tetragonal WO3 (P4/ncc), -1.5% biaxial strain in the (100) plane
functional: DFT-PBE
remark: doubtful
m$_e$*: 0.27 m_e
experimental value: unstrained WO3 (P21/c): electron mass = 0.9 m_e (298 K, approximate value)

TaNbRu2 (P4/mmm), +1.5% biaxial strain in the (100) plane
functional: DFT-PBEsol
lattice parameter c: 6.932 Å
ρ: 12.46 g/cc
mean nearest-neighbour (NN) spacing: 2.714 Å
minimum first-shell distance around Nb: 2.837 Å
distance from Nb to its farthest first-shell neighbor: 3.065 Å
(100) out-of-plane strain: -1.188 %

MnPS3 (C2/m)
functional: AM05
calculated E$_{gap}$: 0.94 eV
experimental value: band gap = 3.0 eV

Nb5As6 (P63/mcm)
functional: DFT-r2SCAN
E$_{form}$: -0.49 eV per atom

A15 Nb3Al (Pm-3n), +1% biaxial strain in the (110) plane, other dimensions held
functional: PET-OMat-S (machine-learned potential)
energy relative to the unstrained structure: 3.172 meV per atom
direction-averaged in-plane stress σ$_{ip}$ (positive for tension): 2.784 GPa

Li2TaNbS6 (R3), -1% biaxial strain in the (0001) plane
functional: DFT-PBE
average volume per atom: 19.2 A^3/atom

cubic Ag$_2$O, -0.8% biaxial strain parallel to (001)
functional: DFT-PBE
remark: doubtful: the gap is so narrow that the bands may be crossed or inverted
calculated lowest direct band-gap energy E$_{dir}$: 0.032 eV
experimental value: unstrained Ag2O (Pn-3m): band gap = 1.2 eV

Ag$_2$PbSnTe$_4$ (I-4)
functional: MS2
remark: doubtful: so small a gap may close between the k-points
calculated E$_{gap}$: 0.08 eV

BaSrZr$_2$O$_6$ (Amm2), +4.5% biaxial strain parallel to (001)
functional: DFT-r2SCAN
calculated lowest direct band-gap energy E$_{dir}$: 3.504 eV

Sc4GaN5 (C2/m)
functional: DFT-PBE
lowest Γ-point phonon frequency excluding acoustic modes (imaginary reported as negative): 106.0 cm-1
mean electronic dielectric constant ε$_∞$: 10.31
orientationally averaged refractive index in the long-wavelength limit: 3.210

ordered Cs$_{0.5}$Rb$_{0.5}$Br$_4$ (Pc)
functional: DFT-PBE
average Br-site bond length (first coordination sphere): 2.595 Å

SnGe$_3$Si$_2$N$_8$ (Pm)
functional: DFT-r2SCAN
calculated E$_{gap}$: 2.51 eV

CsCl-type LiAu (Pm-3m)
functional: DFT-r2SCAN
remark: without LO-TO splitting
ω$_{max}$(Γ): 330 cm-1

NbS$_2$ (P6$_3$/mmc)
functional: r²SCAN+rVV10
calculated E$_{gap}$: 0.00 eV
experimental value: band gap = 0 eV (a metal, no gap)

MnAl$_4$ (Im-3m)
functional: DFT-PBE
net magnetic moment μ: 0.00 Bohr magnetons per atom

In$_2$AlNSb$_2$ (P3m1)
functional: DFT-PBEsol
E$_{form}$: 0.07 eV per atom